DFT results

hybrid DFT (HSE06) gives LiNbO3-type magnesium metastannate a calculated least direct gap of 4.36 eV, a calculated band gap with spin-orbit coupling of 4.23 eV, a density of 5.73 g/cm³ and an energy above competing phases of 13 meV/atom. Experimentally, MgSnO3 (phase not stated) has an optical gap of 3.38 eV (film, direct allowed, spray-deposited from 1:1 Mg:Sn solution, annealed at 500 C, Tauc plot).

hybrid DFT (HSE06) predicts that Ba3GeO4 [Pmn21] has a calculated least direct gap of 3.50 eV, a calculated band gap with spin-orbit coupling of 3.49 eV, a density of 5.55 g/cm³ and an energy above competing phases of 128 meV/atom.

hybrid DFT (HSE06) predicts that Cd3ZnS4 [P-43m] has a calculated least direct gap of 2.37 eV.

hybrid DFT (HSE06) predicts that BaAu2SnS4 [C2221] has a calculated least direct gap of 1.82 eV and a calculated band gap with spin-orbit coupling of 1.39 eV.

hybrid DFT (HSE06) gives Cs2V5O13 [I4mm] a calculated least direct gap of 2.48 eV.

hybrid DFT (HSE06) gives Ag2PbS3 [P21/c] a calculated least direct gap of 0.43 eV.

hybrid DFT (HSE06) predicts that PbSc2Te4 [I41/amd] has a calculated least direct gap of 1.52 eV.

hybrid DFT (HSE06) gives ordered Hf0.5Zr0.5O2 [P-4m2] a calculated least direct gap of 6.04 eV and a calculated band gap with spin-orbit coupling of 5.96 eV.

hybrid DFT (HSE06) gives CsHoCdTe3 [Cmcm] (remark: 4f levels left out) a calculated least direct gap of 2.26 eV.

hybrid DFT (HSE06) predicts that BeHgSi2Sb4 [I-4] has a calculated least direct gap of 1.10 eV.

hybrid DFT (HSE06) gives orthorhombic perovskite gadolinium orthogallate a calculated least direct gap of 5.67 eV and a calculated band gap with spin-orbit coupling of 5.67 eV.

hybrid DFT (HSE06) predicts that Sr2InTaO6 [I4/m] has a calculated least direct gap of 5.95 eV, a density of 7.03 g/cm³ and an energy above competing phases of 8 meV/atom. As measured, Sr2InTaO6 (P21/c) has a band gap of 3.84 eV (powder, diffuse reflectance).

hybrid DFT (HSE06) predicts that HgSi8S [R3m] has a calculated least direct gap of 1.95 eV.

hybrid DFT (HSE06) predicts that Na6MnCl8 [Fm-3m] has a calculated least direct gap of 5.41 eV.

hybrid DFT (HSE06) gives Hf3GeO8 [P-43m] a calculated least direct gap of 6.13 eV and a calculated band gap with spin-orbit coupling of 6.10 eV.

hybrid DFT (HSE06) gives BaZn2(AsO4)2 [P21/c] a calculated least direct gap of 5.20 eV and a calculated band gap with spin-orbit coupling of 5.20 eV.

hybrid DFT (HSE06) gives Ga2AlAs3 [I-4m2] a calculated least direct gap of 1.75 eV.

hybrid DFT (HSE06) gives Pb2In3Br7 [Cmc21] a calculated least direct gap of 2.85 eV.

hybrid DFT (HSE06) predicts that AgInGeSe4 [I-4] has a calculated least direct gap of 1.88 eV.

DFT (r2SCAN) predicts that CaRh2O4 [Pnma] has a calculated least direct gap of 1.22 eV.

hybrid DFT (HSE06) predicts that Cd3I2 [C2/m] has a calculated least direct gap of 1.49 eV.

r2SCANh predicts that RbLaO2 [R-3m] has a calculated least direct gap of 4.65 eV, a calculated band gap with spin-orbit coupling of 4.56 eV, a density of 5.41 g/cm³ and an energy above competing phases of -103 meV/atom.

hybrid DFT (HSE06) gives CaC4O4 (calcium squarate) [I4/mcm] a calculated least direct gap of 3.92 eV.

hybrid DFT (HSE06) predicts that ScInTe3 [R3m] has a calculated least direct gap of 1.31 eV.